formula  space group  case  theory  remark  result  observed
ordered Ge₀.₇₅Sn₀.₂₅  P3m1  -  DFT-LDA  -  lowest Γ-point phonon frequency excluding acoustic modes (imaginary reported as negative) 46.10 1/cm  -
fluorite-type NiSi₂  -  -  PET-OMAD-S (machine-learned potential)  -  lowest Γ-point phonon frequency excluding acoustic modes (imaginary reported as negative) 312.1 1/cm  -
GaAlAsSb  R3m  +2% biaxial strain in the (0001) plane, other dimensions held  PET-OMat-S (machine-learned potential)  -  lowest Γ-point phonon frequency excluding acoustic modes (imaginary reported as negative) 54.69 1/cm  -
rhombohedral Sb  R-3m  -0.75% axial strain in the [0001] direction  PET-OMat-S (machine-learned potential)  -  lowest Γ-point phonon frequency excluding acoustic modes (imaginary reported as negative) 113.3 1/cm  -
Ti₂Al₃  R-3m  -  EAM (force field)  -  lowest Γ-point phonon frequency excluding acoustic modes (imaginary reported as negative) 45.76 1/cm  -
hexagonal Na3Sb  P63/mmc  -  GGA-PBEsol  -  lowest Γ-point phonon frequency excluding acoustic modes (imaginary reported as negative) 46.51 1/cm  -
InBCO  -  nanosheet  GGA-PBE  -  lowest Γ-point phonon frequency excluding acoustic modes (imaginary reported as negative) 84.71 1/cm  -
Y₂GaN₃  Cm  -  PET-OMAD-S (machine-learned potential)  -  lowest Γ-point phonon frequency excluding acoustic modes (imaginary reported as negative) 75.47 1/cm  -
PtAu  P4/mmm  -1% (110) biaxial strain  PET-OMAD-S (machine-learned potential)  -  lowest Γ-point phonon frequency excluding acoustic modes (imaginary reported as negative) 104.6 1/cm  -
alpha-cristobalite SiO₂  -  -1.5% axial strain in the [001] direction  non-SCC DFTB (tight binding)  -  lowest Γ-point phonon frequency excluding acoustic modes (imaginary reported as negative) 45.29 1/cm  -
ordered In₀.₇₅Ga₀.₂₅N  Pm  +2.4% [010]/[100] shear strain  GFN1-xTB (tight binding)  -  lowest Γ-point phonon frequency excluding acoustic modes (imaginary reported as negative) 67.40 1/cm  -
Al3GaB2N6  P1  -  PET-MAD-S 1.6+D3(BJ) (machine-learned potential)  -  lowest Γ-point phonon frequency excluding acoustic modes (imaginary reported as negative) 235.6 1/cm  -
otavite (CdCO₃)  -  -2.4% (10-10) biaxial strain  GGA-PBE  -  lowest Γ-point phonon frequency excluding acoustic modes (imaginary reported as negative) 85.80 1/cm; average ε∞ 3.337; polarization-averaged long-wavelength refractive index 1.827  unstrained CdCO3 (R-3c): refractive index 1.605 (at 589 nm, along c, tabulated mineral optical data)
MgCdSe2  R3m  -1% biaxial strain in the (10-10) plane  GGA-PBE  -  lowest Γ-point phonon frequency excluding acoustic modes (imaginary reported as negative) 42.88 1/cm  -
InGaSSe  -  nanosheet  WC  -  lowest Γ-point phonon frequency excluding acoustic modes (imaginary reported as negative) 45.04 1/cm  -
FeHI  P63/mmc  -  SevenNet-0 (machine-learned potential)  not the ground state; doubtful: it relaxed to a cell whose proportions differ from the given one's by over 8%  lowest Γ-point phonon frequency excluding acoustic modes (imaginary reported as negative) 39.93 1/cm  -
LaLuO3  P3m1  at 8 GPa  GGA-PBE  -  lowest Γ-point phonon frequency excluding acoustic modes (imaginary reported as negative) 104.6 1/cm; average ε∞ 4.572  -
ordered Cs₀.₅Rb₀.₅I  P-3m1  -  GGA-PBEsol  -  lowest Γ-point phonon frequency excluding acoustic modes (imaginary reported as negative) 44.22 1/cm; average ε∞ 2.883  -
ordered Hf₀.₅Ti₀.₅O₂  I-4m2  +2% biaxial strain parallel to (001), zero out-of-plane strain  GGA-PBEsol  -  lowest Γ-point phonon frequency excluding acoustic modes (imaginary reported as negative) -198.6 1/cm; average ε∞ 5.465; polarization-averaged long-wavelength refractive index 2.338; birefringence Δn (ne − no) -0.132  Hf0.5Ti0.5O2 (orthorhombic, Pbcn): refractive index 2.2 (film, at 550 nm, annealed, XPS Hf:Ti 0.38:0.62)
CuSbPBr  P3m1  -  MACE-MPA-0+D3(BJ) (machine-learned potential)  -  lowest Γ-point phonon frequency excluding acoustic modes (imaginary reported as negative) 44.45 1/cm  -
Ba2NbSnO6  P4/mmm  -  SevenNet-l3i5 (machine-learned potential)  -  lowest Γ-point phonon frequency excluding acoustic modes (imaginary reported as negative) 74.36 1/cm  -
AuPAsI  Pmm2  -  GGA-PBEsol  -  lowest Γ-point phonon frequency excluding acoustic modes (imaginary reported as negative) 24.73 1/cm  -
ordered Cs₀.₅K₀.₅Au  P4/mmm  -  PET-OMat-S (machine-learned potential)  -  lowest Γ-point phonon frequency excluding acoustic modes (imaginary reported as negative) 30.70 1/cm  -
Cs₂AuBr₄  I4/mmm  -  SevenNet-l3i5 (machine-learned potential)  -  lowest Γ-point phonon frequency excluding acoustic modes (imaginary reported as negative) 30.65 1/cm  -
WS₂  -  nanosheet, under an in-plane biaxial strain of +0.8%  WC  -  lowest Γ-point phonon frequency excluding acoustic modes (imaginary reported as negative) 291.5 1/cm  -
PdNi₃  Pmmm  -  EAM (force field)  -  lowest Γ-point phonon frequency excluding acoustic modes (imaginary reported as negative) 110.3 1/cm  -
In₂GaAlO₆  P-6m2  -  MACE-MPA-0 (machine-learned potential)  -  lowest Γ-point phonon frequency excluding acoustic modes (imaginary reported as negative) 86.29 1/cm  -
CaH₂  Fm-3m  external pressure of 1.5 GPa  PET-OMat-S+D3(BJ) (machine-learned potential)  -  lowest Γ-point phonon frequency excluding acoustic modes (imaginary reported as negative) 751.6 1/cm  -
rutile SnO₂  P4₂/mnm  +2% (001) biaxial strain  GGA-PBE  -  lowest Γ-point phonon frequency excluding acoustic modes (imaginary reported as negative) 125.6 1/cm  -
ordered HgS₀.₅Se₀.₅  P-4m2  at the lattice parameters of Cd₂SSe  GGA-PBEsol  -  lowest Γ-point phonon frequency excluding acoustic modes (imaginary reported as negative) 12.50 1/cm  -
Mn₂Co₃Ni₃  P-4m2  -  MACE-MPA-0 (machine-learned potential)  -  lowest Γ-point phonon frequency excluding acoustic modes (imaginary reported as negative) 146.4 1/cm  -
GeHfO₄  Cmmm  -1.6% axial strain in the [001] direction  GGA-PBE  -  lowest Γ-point phonon frequency excluding acoustic modes (imaginary reported as negative) 132.9 1/cm  -